Simulation summary

[rev-vdW-DF2] Ge2SSe (space group Pmc21), sheet, 2 layers: ionisation energy = 4.9 eV [observed: Ge2SSe (alloy, Pnma): ionisation energy 5.6 eV (XPS)]
[PBE+D3(BJ)] ordered AlSe0.5S0.5, nanosheet (remark: doubtful): ionisation energy = 6.0 eV
[HSE06] ZrHfSe4 (space group I-4m2), (100) surface, 7.9 Å film: ionisation energy = 5.9 eV
[LDA] AlBNAs (space group R3m), (11-20) surface, 8.1 Å film: ionisation energy = 5.0 eV
[HSE06] trigonal As2CaCd2 (space group P-3m1), (11-20) facet, slab thickness = 6.6 Å: ionisation energy = 4.6 eV
[optB88-vdW] rhombohedral ClNZn2 (space group R3m), nanosheet, 1 ML (remark: doubtful): ionisation energy = 4.4 eV
[PBEsol] monoclinic HfS4Sn (space group Pc), (010) facet, slab thickness = 6.3 Å: ionisation energy = 6.2 eV
[HSE06@PBE] HfSn3Se8 (space group P-3m1), sheet, 2 layers: ionisation energy = 6.4 eV